DFT results

PBEsol predicts that ordered Mg0.5Zn0.5F2 (Cmmm) (-0.75% biaxial strain in the (001) plane) has a calculated bandgap energy of 4.98 eV.

HSEsol gives Sc2AlGaO6 (Cm) a calculated bandgap energy of 5.65 eV.

PBEsol predicts that Mo3Ru3Co (R3m) (+1.5% biaxial strain in the (0001) plane) has a calculated bandgap energy of 0.00 eV.

PBEsol gives an isolated sheet of SbAsSe2Te a calculated bandgap energy of 0.73 eV.

PBE gives rhombohedral CsGeCl3 (R3m) (+0.75% biaxial strain in the (0001) plane) a calculated bandgap energy of 2.14 eV.

PBE gives a sheet of Ta2Nb2SSe7 a calculated bandgap energy of 0.00 eV.

revPBE gives Zr3NbTi4Si8 (Pmm2) (+1.6% biaxial strain in the (001) plane) a calculated bandgap energy of 0.00 eV.

GW (G0W0@PBE) gives HfSiO4 (Cmmm) a calculated bandgap energy of 3.76 eV. In the lab, HfSiO4 (amorphous) shows a band gap of 6.0 eV.

HSE06@PBE gives orthorhombic tridymite (SiO2) (C2221) (-2% biaxial strain in the (001) plane) a calculated bandgap energy of 7.31 eV. In experiments on unstrained SiO2 (amorphous, fused silica), the band gap is 9.0 eV (298 K).

PBEsol gives MoSTe (P63mc) a calculated bandgap energy of 0.33 eV.

PBE0@PBE gives LaAlO3 (I4/mcm) (+4.5% shear strain between [110] and [001]) a calculated bandgap energy of 6.10 eV. As measured, unstrained LaAlO3 (R-3c) has a band gap of 5.6 eV (single crystal, optical measurement).

r2SCAN predicts that Ga3Te2S (P-3m1) has a calculated bandgap energy of 0.00 eV.

PBE gives Sr3MgNb2O9 (P-3m1) (on the lattice of Ba3MgNb2O9) a calculated bandgap energy of 2.75 eV.

HSE06@PBE gives La3NbO7 (Cmcm) (-1.2% uniaxial strain along [100]) a calculated bandgap energy of 4.82 eV. Experimentally, unstrained La3NbO7 (phase not stated) has a band gap of 3.9 eV (powder).

GFN1-xTB (tight binding) gives PbSi7C8 (R3m) a calculated bandgap energy of 1.41 eV.

PBEsol0 gives TiO2-II (-0.5% uniaxial strain along [001]) a calculated bandgap energy of 4.96 eV. In experiments on TiO2 (Pbcn), the band gap is 3.18 eV (powder, nanostructure, valence-loss EELS and UV-VIS diffuse reflectance).